Simulation summary

CrSi (chromium silicide) (space group #198) by r2SCAN+D3 → mean atomic volume 12.1 Å³/atom [experimental value: volume 12.33 Å³/atom (diffraction)]
CeAl2 (space group Fd-3m) by vdW-DF2 → formation energy -0.50 eV/atom [experimental value: formation enthalpy -175.73 kJ/mol (298 K)]
huntite-type GdFe3(BO3)4 by DFT-r2SCAN (remark: in its own antiferromagnetic order) → net spin moment 0.00 μB per atom
monoclinic TlGaSe2 (space group #15), on the r2SCAN+rVV10 structure by HISS → computed Eg 1.98 eV [experimental value: band gap 1.93 eV]
defect stannite HgIn2Te4 by BEEF-vdW → C33 29.1 GPa, C44 14.6 GPa, C66 21.1 GPa [experimental value: C33 44.7 GPa (defect stannite, single crystal, 77 K or room temperature, ultrasonic pulse superposition), C44 21.4 GPa (defect stannite, single crystal, 77 K, ultrasonic), C66 24.1 GPa (defect stannite, single crystal, 77 K or room temperature, ultrasonic pulse superposition)]
Cs2In2(Te4O10)(TeO3)2 (space group #2), on the r2SCAN structure by DD-RSH-CAM with spin-orbit coupling → computed Eg 5.79 eV
Bi4Ge3O12 (space group I-43d) by r2SCAN0 (remark: of the electrons alone, at long wavelengths) → n 1.93, birefringence 0.000 [experimental value: refractive index 2.098 (single crystal, at 630 nm)]
Cd2SiO4 (space group Fddd) by RPBE → C33 225 GPa, C44 22.4 GPa, C66 29.4 GPa
orthorhombic HoCoO3 by HSE06+D3 → mean atomic volume 9.8 Å³/atom [experimental value: volume 10.27 Å³/atom (diffraction)]
Mg-Cu compound Mg2Cu (space group #70) by PET-MAD (a learned potential that was trained on r2SCAN), at its own relaxed structure and not DFT's → mean atomic volume 17.7 Å³/atom [experimental value: volume 18.22 Å³/atom (diffraction)]
FeSb2O4 (space group #135) by DFT-HSE06 → computed minimum direct band gap 2.05 eV
2-MnP4 by DFT-PBE → mean atomic volume 14.7 Å³/atom [experimental value: volume 14.61 Å³/atom (diffraction)]
Sn2P2Se6 (space group #14) by PBE0 → mean atomic volume 27.0 Å³/atom [experimental value: volume 25.25 Å³/atom (diffraction)]
rhombohedral Bi2Se3 by vdW-DF-cx → G (polycrystalline average) 23.2 GPa, polycrystalline Young's modulus E 57.7 GPa, ν_iso 0.245, C11 85.6 GPa, C12 24.0 GPa, C13 24.3 GPa [experimental value: Bi2Se3 (R-3m): Young's modulus 110.2 GPa (Se-deficient, Bi-rich, c-axis-oriented film on InP(111), nanoindentation)]
NaV2O4 (space group C2/c) by r2SCAN0 → cell parameter a 11.700 Å, b-axis lattice constant 5.790 Å, unit-cell parameter c 5.024 Å, interaxial angle β 107.55 °
Nb3Se5Cl7 (space group P21/m), on the r2SCAN+rVV10 structure by DFT-HSE06 → computed Eg 1.99 eV [experimental value: band gap 1.49 eV (monoclinic, 300 K)]
alpha-MnAs by MS2 → spin moment at the Mn site 3.25 μB, spin moment at the As site 0.14 μB [experimental value: ordered moment 3.5 μB (NiAs type, powder, for Mn, 130 K, magnetic form factor extrapolated to zero scattering vector, neutron diffraction), ordered moment 0.23 μB (NiAs type, for As, antiparallel to Mn moment, ferromagnetic state, neutron diffraction)]
Sr3Ga3TaSi2O14 (space group #150) by PBE0 → static dielectric constant ε0 13.4 [experimental value: static permittivity 13.1 (Ca3Ga2Ge4O14 type, single crystal, in the basal plane)]
perovskite RbMnF3 by r2SCAN+D4 → formation energy -3.02 eV/atom
magnetite (Fe3O4) by DFT-HSE06 → net spin moment 0.57 μB per atom [experimental value: saturation moment per atom 0.6 μB (spinel, from saturation magnetisation)]
MnAl2O4 spinel by DFT-PBEsol → mean atomic volume 9.8 Å³/atom
C14 YOs2 (space group #194) by PBE+D3 → net spin moment 0.00 μB per atom
karrooite (MgTi2O5) (space group #63) by AM05 → bulk modulus B0 168 GPa [experimental value: bulk modulus 158 GPa (karrooite (pseudobrookite type), disordered cations, K' fixed at 4, high-pressure X-ray diffraction)]
CsTbCdSe3 (cesium terbium cadmium selenide) (space group #63) by rVV10 (remark: 4f levels left out) → computed minimum direct band gap 1.81 eV [experimental value: band gap 2.67 eV (single crystal, (010) face)]
Sr2CaWO6 (strontium calcium tungsten oxide) (space group #14), on the r2SCAN structure by QSGW with the vertex → computed minimum direct band gap 6.07 eV [experimental value: band gap 3.6 eV (powder, diffuse reflectance)]
K2CuGa3Se6 (space group C2/c) by DFT-r2SCAN → cohesive energy (Ec) 3.40 eV/atom
Li2SiO3 (space group #36) by DFT-HSE06 → formation energy -2.63 eV/atom [experimental value: formation enthalpy -1653 kJ/mol, or -2.855 eV/atom (orthorhombic)]
rock salt TmAs, on the r2SCAN structure by DFT-HSE06 (remark: 4f levels left out) → computed Eg 0.00 eV
LiNO3 (space group #167) by HSE06+D3 → computed Eg 5.27 eV
wurtzite ZnO by r2SCANh → ε∞ 3.91 [experimental value: electronic permittivity 3.74 (wurtzite)]
defect chalcopyrite HgGa2Se4 (space group #82), on the r2SCAN+rVV10 structure by evGW0 → computed minimum direct band gap 2.24 eV [experimental value: smallest direct gap 1.95 eV (thiogallate, 300 K, optical)]
rhombohedral perovskite CsGeBr3, on the r2SCAN+rVV10 structure by G0W0@r2SCAN → computed Eg 2.24 eV